First-principles data

DFT (r2SCAN) predicts that OSn$_{3}$Zr$_{5}$ (space group P6$_{3}$/mcm) has a ħω_p (r²SCAN) of 2.84 eV, a r2SCAN resistivity of a square wire of width 8 nm at 300 K of 43.5 uOhm cm, a r2SCAN electron-phonon resistivity at 77 K in the Ziman approximation of 11.31 uOhm cm, a Drude momentum relaxation time at T = 300 K calculated with r²SCAN of 8.2 fs, a temperature coefficient of the phonon-limited resistivity at 300 K of 0.366 % per K and a r2SCAN electrical resistivity anisotropy ratio (max/min) of 3.98.
r2SCAN+rVV10 predicts that wurtzite-kesterite copper zinc silicon sulfide has a magnetic moment of 0.0 μ_B/atom.
HSE06+D3 gives ilmenite-type magnesium metastannate (space group R-3) a calculated band gap of 4.8 eV. Measurements on MgSnO3 (phase not stated) find an optical gap of 3.38 eV (film, direct allowed, spray-deposited from 1:1 Mg:Sn solution, annealed at 500 C, Tauc plot).
phonons at Γ and the response to a field (r2SCAN) predicts that GeS$_{4}$Zn$_{2}$ (space group I-4) (temperature: 300, bands: hse06, carriers: electrons, doping: 19) has an AMSET input static dielectric constant ε$_{0}$ of 8.8 and an effective polar optical phonon energy ħω_po of 36 meV.
DFT (r2SCAN) predicts that Li$_{4}$O$_{12}$Ta$_{3}$Te (space group P1) has a v$_{F}$ (rms) of 3.18 10⁵ m/s, a plasma frequency for light polarized along a of 1.79 eV, an unscreened plasma frequency along b of 1.84 eV and a plasma frequency ω$_{p}$ along c of 1.80 eV.
hybrid DFT (HSE06) gives Ga2SnTe (space group I-42d) (temperature: 300) a phonon thermal conductivity in the direction of highest conductivity at 300 K from HSE06 Boltzmann transport calculations of 8.72 W/(m K), an average isotopically pure lattice thermal conductivity at 300 K (BTE, HSE06) of 8.50 W/(m K), a proportion of heat-carrying phonon scattering due to 4-phonon interactions at 300 K (Peierls-Boltzmann equation, HSE06 hybrid functional) of 11.8 %, a cutoff MFP giving half of the total lattice thermal conductivity at 300 K by the BTE with the HSE06 hybrid functional of 189.2 nm, a phonon thermal conductivity along a at 300 K from the BTE with HSE06 force constants of 8.72 W/(m K) and a b-axis lattice thermal conductivity at 300 K (HSE06, phonon BTE) of 8.72 W/(m K).
hybrid DFT (HSE06) predicts that huntite-type YAB has a calculated band gap of 7.4 eV. Experimentally, it has an optical gap of 7.5 eV (ultraviolet transmission cutoff).
r2SCAN+U with the gap of HSE06, with independent particles gives CuGaO$_{3}$ (space group C2/m) an imaginary refractive index k of the film at 365 nm of 1.27 and a refractive index n of the film at 365 nm of 2.73.
DFT (r2SCAN) predicts that the (11-1) surface of MgIrO4 (space group P2/c) has an E$_{surf}$ of 1.0 J m⁻².
DFT (r2SCAN) predicts that the GaNNb$_{3}$(130) surface (space group Cmcm) has an E$_{surf}$ of 1.8 J m⁻².
DFT (r2SCAN) gives AsSc$_{4}$Se$_{3}$ (space group R-3m) (spin-orbit: if heavy) a line resistivity at 8 nm linewidth and 300 K (square cross-section, r2SCAN with any spin-orbit coupling correction) of 55.3 uOhm cm.
r2SCANh gives Cu2MgSnTe4 (space group I-42m) a calculated direct gap E$_{g}$^dir of 0.95 eV, a crystallographic density D$_{x}$ of 5.42 g cm⁻³ and a formation energy with respect to competing phases of 9 meV/atom.
r2SCAN+rVV10 gives ordered ZnSnSb$_{0.5}$As$_{1.5}$ (space group C2) a lattice thermal conductivity along the most conductive direction at 300 K (BTE, r2SCAN) of 13.47 W/(m K) and a gain in phonon thermal conductivity at 300 K on removing isotope scattering (r2SCAN with a dispersion correction) of 2.32 %.
DFT (r2SCAN) gives ThGeO4 (space group I41/a) a magnetic moment of 0.0 μ_B/atom.
derived from AMSET without the carriers' screening of phonons (r2SCAN's bands fitted to HSE06's, with spin-orbit coupling), and from the phonons' Boltzmann equation (r2SCAN) gives SrAl2SiO3N2 (space group P212121) a dimensionless figure of merit at 600 K, optimised over electron concentration, with the phonon thermal conductivity scaled from 300 K of 0.0499.
DFT (r2SCAN) predicts that Al$_{3}$Cr (space group Pm-3m) has a ΔE$_{f}$ of -0.2 eV per atom. As measured, Al3Cr (phase not stated) has a formation enthalpy of -12 kcal/mol (298 K).